Simulation summary

compound, space group, case, theory, remark, result, measured
HfMoO5, Pmn21, -, SevenNet-l3i5+D3(BJ) (machine-learned potential), -, volume 14.5 Å³ per atom, -
GaAl2As3, P3m1, on the lattice of GaAl2P3, DFT-PBEsol, -, theoretical smallest direct gap 1.704 eV, -
Pt, Fm-3m, -, revTPSS, -, elastic constant C44 83.33 GPa, "C44 76.5 GPa (single crystal, 300 K)"
LiCl, P63mc, -, RPBE, -, theoretical band gap 6.37 eV, "LiCl (rock salt, Fm-3m): band gap 9.4 eV (mostly low-temperature values)"
B1 AlN, -, -, PBEsol+D3, -, shear modulus (Hill average) 244.5 GPa; Young's modulus (Hill average) 561.1 GPa; elastic constant C11 487.0 GPa; elastic constant C12 154.2 GPa; elastic constant C44 316.5 GPa, "AlN (P63mc): shear modulus 130 GPa (polycrystal, ultrasonic), Young's modulus 310 GPa (ceramic, 99.8% purity)"
PbSiGe2, P-4m2, "-3% uniaxial strain along [110], other dimensions held", revPBE, -, theoretical band gap 0.00 eV, -
Al2Ga2PAs3, R3m, -, DFT-PBEsol, doubtful, mean electron effective mass 0.08 electron masses, -
Mn3Fe2Ni5, P4/mmm, -, WC, -, density of states within about 0.2 eV of the Fermi level 0.952 states/eV per atom; spin polarisation near the Fermi level -63.97 %; largest spin moment on one atom 3.521 μB, -